At the HISS+SOC level, Pb5Se4Te (space group R-3m) (+2% biaxial strain in the (0001) plane, other dimensions held) shows a computed lowest direct bandgap of 0.359 eV, an energy difference ΔE with respect to the unstrained lattice of 8.126 meV per atom and a mean in-plane stress σ∥ (positive = tensile) of 2.105 GPa.

According to DD-PBE0, h-boron nitride has a computed lowest direct bandgap of 6.852 eV. Experimentally, BN (hexagonal layered, P63/mmc) has a smallest direct gap of 6.36 eV (film, 300 K, photocurrent excitation spectroscopy).

At the HSE06+D3(BJ) level, WSSe (space group R3m) (+1.5% equibiaxial strain in (0001)) shows a computed lowest direct bandgap of 2.165 eV, an energy difference ΔE with respect to the unstrained lattice of 7.271 meV per atom and a mean in-plane stress σ∥ (positive = tensile) of 4.424 GPa. When WSSe (alloy, P63/mmc) is measured, the optical gap is 1.77 eV (1 layer, micro-photoluminescence peak).

At the GW (G0W0 from PBE) level, AlB2PAs2 (space group Imm2) (-1% uniaxial strain along [010]) shows a computed lowest direct bandgap of 1.948 eV.

At the B1WC level, Au3RbS2 (space group P-3m1) (at the lattice parameters of CsAu3S2) shows a computed lowest direct bandgap of 3.368 eV.

According to DFT-HSE06, HgRb2GeSe4 (space group I-42m) (-1.5% equibiaxial strain in (100)) has a computed lowest direct bandgap of 2.691 eV.

According to DFT-PBEsol, InGa2AlSb2As2 (space group Cm) (-2% uniaxial strain along [001]) (remark: doubtful: the gap is so narrow that the bands may be crossed or inverted) has a computed lowest direct bandgap of 0.134 eV.

At the DFT-HSE06 level, scandium orthoniobate (space group C2/m) (+2.4% equibiaxial strain in (001)) shows a computed lowest direct bandgap of 5.323 eV, an energy difference ΔE with respect to the unstrained lattice of 16.71 meV per atom and a mean in-plane stress σ∥ (positive = tensile) of 7.761 GPa. Measurements on ScNbO4 (P2/c) find an optical gap of 4.8 eV (from a fit with excitons, not a Tauc plot, at room temperature, by diffuse reflectance, on a powder).

At the sX-LDA level, SrP3 (space group C2/m) shows a computed lowest direct bandgap of 1.158 eV.

At the HSEsol level, zinc orthogermanate (space group I-42m) (at the lattice parameters of Zn2SiO4) shows a computed lowest direct bandgap of 3.954 eV. As measured, unstrained Zn2GeO4 (R-3) has a band gap of 4.68 eV.

According to DFT-HSE06, ordered Mg0.75Hg0.25Te (space group P-43m) (at p = 2 GPa) has a computed lowest direct bandgap of 2.064 eV.

According to GFN1-xTB (tight binding), silver tetraiodocadmate (space group P-42m) has a computed lowest direct bandgap of 2.684 eV.

At the DFT-HSE06 level, calcium nitride fluoride (space group I41/amd) shows a computed lowest direct bandgap of 3.182 eV.

According to DFT-HSE06, HfSeH2 (space group Pmn21) (+2% uniaxial strain along [100]) has a computed lowest direct bandgap of 0.776 eV, an energy difference ΔE with respect to the unstrained lattice of 3.093 meV per atom and a σ (uniaxial, tension positive) of 4.272 GPa.

According to AM05, ZrS2 (space group Pbca) has a computed lowest direct bandgap of 0.952 eV.

According to DFT (LDA), Ga5InP4As2 (space group P3m1) has a computed lowest direct bandgap of 0.414 eV.